Computed values

ordered ScTa0.5Nb0.5O4 in No. 3, +6.75% [010]/[100] shear strain by DFT (PBE) -> electron effective mass m* 2.33 mₑ
Cr4GeS8 in No. 216 by RPBE (remark: doubtful: it includes the strain energy of another functional's geometry) -> heat of formation -0.51 eV/atom
α-CsCl in Pm-3m, +0.75% biaxial strain in the (110) plane by DFT (PBE) -> volume per atom 37.5 Å³ per atom; vs measured: unstrained CsCl (Pm-3m): volume = 34.84 Å³/atom (diffraction)
SnPbCS in No. 160 by MACE-MPA-0 (machine-learned potential) (remark: doubtful: it includes the strain energy of another functional's geometry) -> heat of formation 0.53 eV/atom